| Compound | Space group | Case | Functional | Remark | Result | experiment |
|---|---|---|---|---|---|---|
| Zr2FePt3 | R-3m | - | PBEsol | doubtful | density of states N(E) averaged over approximately E_F ± 0.2 eV 1.297 states/eV per atom | - |
| ordered In0.2Ga0.8N | R3m | (0001) biaxial strain, ε_∥ = +3%, ε_⊥ = 0 | LDA | - | electron effective mass m* 0.10 m0 | - |
| In4CN3 | Pm-3m | - | TPSS | - | formation energy 0.52 eV per atom | - |
| Zn3SeTe2 | P3m1 | -2% biaxial strain in the (0001) plane | r²SCAN | - | average volume per atom 25.8 Å³/atom | - |
| TaNbVN3 | P3m1 | - | r²SCAN | - | a 2.891 Å; c-axis lattice parameter 8.407 Å; mass density 10.01 g cm⁻³; mean nearest-neighbour distance 2.162 Å | - |
| ZnZrF6 | Fm-3m | using the NiZrF6 cell parameters | PBE | - | ν_VRH 0.346; polycrystalline P-wave velocity 6.225 km/s; polycrystalline shear wave velocity 3.020 km/s; Debye temperature from elastic wave velocities 397.1 K | - |
| ordered Bi2S0.5Se0.5Te2 | C2/m | 4 GPa | HSE06 | - | computed band gap 0.22 eV | - |
| Pt2CuAl6 | I4/mmm | -0.75% biaxial strain in the (001) plane | MACE-MPA-0 (machine-learned potential) | without LO-TO splitting | highest optical phonon frequency at Γ 304 cm-1 | - |
| InTe | P63/mmc | - | PBE+D4+SOC | - | K_0 24 GPa | InTe (I4/mcm): bulk modulus = 28.7 GPa (high-pressure diffraction) |
| Nb8N5 | Cmmm | - | optB86b-vdW | - | density of states N(E) averaged over approximately E_F ± 0.4 eV 0.541 states/eV per atom | - |
| L12 LuAl3 | Pm-3m | +2% biaxial strain in the (001) plane, other dimensions held | PBEsol | - | mean nearest-neighbour distance 2.974 Å; shortest center-to-vertex distance in the Lu coordination polyhedron 2.974 Å; longest Lu–neighbour distance in the first coordination sphere 3.004 Å | - |
| Co2FeIn | P4/mmm | - | PBE | doubtful | density of states N(E) averaged over approximately E_F ± 0.2 eV 0.373 states/eV per atom; spin polarisation near the Fermi level 17.05 % | - |
| IrMoO4 | Cmmm | - | PBE | not the ground state; without LO-TO splitting | highest optical phonon frequency at Γ 662 cm-1 | - |
| InGaAl4N6 | Cm | (100) biaxial strain, ε = -1.6% | PBEsol | - | computed minimum direct band gap 2.422 eV | - |
| CuCo4Ni3 | P-4m2 | - | MACE-MPA-0 (machine-learned potential) | - | G_Hill 104.3 GPa; Young's modulus (Voigt–Reuss–Hill average) 267.1 GPa; elastic constant C11 292.9 GPa; elastic constant C12 147.2 GPa; elastic constant C13 161.4 GPa; elastic constant C33 300.3 GPa | - |
| Ga2AlBN4 | Pmm2 | - | rVV10 | without LO-TO splitting | highest optical phonon frequency at Γ 1000 cm-1 | - |